Relaxed structures from a DFT study of 2H-MoSe2 (P63/mmc) with Te on 2.08% of the Se sites (6.7×10²⁰ cm⁻³); bulk layered crystal, periodic array of neutral dopants, at the undoped r2SCAN+rVV10 lattice

They can include metastable forms, forms that only their symmetry keeps from distorting, and reference structures, such as a clean host or a free molecule. Many lattices were held, and may come from another functional.

A doped cell (24 Mo, 47 Se and 1 Te atoms), relaxed in r2SCAN+rVV10 on the undoped crystal's lattice:
72
Lattice="9.916 -5.725 0 0 -11.45 0 0 0 -13.0926" pbc="T T T"
Se 6.609 -13.362 -11.488
Se 1.652 -10.5 -11.487
Se 4.96 -10.501 -11.487
Se 8.263 -10.499 -11.487
Se 0 -7.639 -11.487
Se 3.307 -7.637 -11.488
Se 6.61 -7.638 -11.487
Se 1.653 -4.774 -11.487
Se 4.957 -4.776 -11.487
Se 8.264 -4.775 -11.487
Se 0 -1.915 -11.488
Se 3.307 -1.913 -11.487
Mo 4.958 -12.408 -9.826
Mo 8.261 -12.406 -9.829
Mo 0 -9.546 -9.824
Mo 3.309 -9.544 -9.829
Mo 6.611 -9.546 -9.826
Mo 1.656 -6.681 -9.83
Mo 4.959 -6.683 -9.826
Mo 8.263 -6.687 -9.829
Mo 0 -3.822 -9.826
Mo 3.305 -3.821 -9.826
Mo 6.608 -3.819 -9.829
Mo 1.653 -0.962 -9.829
Se 6.61 -13.362 -8.166
Se 1.661 -10.505 -8.174
Se 4.958 -10.5 -8.166
Se 8.263 -10.5 -8.166
Se 0 -7.628 -8.174
Se 3.306 -7.637 -8.166
Se 6.611 -7.638 -8.166
Se 1.653 -4.775 -8.166
Se 4.958 -4.775 -8.166
Se 8.256 -4.78 -8.174
Se 0 -1.914 -8.166
Se 3.305 -1.913 -8.166
Te 0 -9.534 -5.141
Se 4.956 -12.395 -4.918
Se 8.251 -12.377 -4.923
Se 3.329 -9.532 -4.923
Se 6.611 -9.534 -4.918
Se 1.665 -6.652 -4.922
Se 4.96 -6.67 -4.918
Se 8.253 -6.693 -4.923
Se 0 -3.811 -4.918
Se 3.305 -3.809 -4.918
Se 6.587 -3.807 -4.923
Se 1.664 -0.968 -4.923
Mo 3.309 -13.356 -3.255
Mo 6.608 -13.349 -3.261
Mo 1.682 -10.505 -3.268
Mo 4.964 -10.488 -3.255
Mo 8.261 -10.483 -3.255
Mo 0 -7.593 -3.268
Mo 3.309 -7.624 -3.261
Mo 6.608 -7.63 -3.255
Mo 1.655 -4.758 -3.255
Mo 4.952 -4.764 -3.255
Mo 8.234 -4.78 -3.268
Mo 0 -1.904 -3.261
Se 6.607 -15.257 -1.599
Se 1.653 -12.401 -1.599
Se 4.96 -12.398 -1.597
Se 8.259 -12.395 -1.599
Se 0 -9.535 -1.649
Se 3.309 -9.532 -1.599
Se 6.611 -9.534 -1.592
Se 1.657 -6.67 -1.599
Se 4.956 -6.673 -1.597
Se 8.263 -6.676 -1.599
Se 0 -3.807 -1.597
Se 3.305 -3.809 -1.592
